CoSO4 (Pnma): calculated and measured properties

Density
- calculated, r2SCANh: 3.79 g/cm³
- calculated, r2SCAN+U: 3.75 g/cm³
- calculated, r2SCAN+U+rVV10: 3.82 g/cm³
- expt.: 3.71 g/cm³ (H0_9 type)

Volume
- calculated, r2SCANh: 11.3 Å³/atom
- calculated, r2SCAN+U: 11.43 Å³/atom
- calculated, r2SCAN+U+rVV10: 11.23 Å³/atom
- calculated, PBE+U: 11.81 Å³/atom
- expt.: 11.45 Å³/atom (diffraction)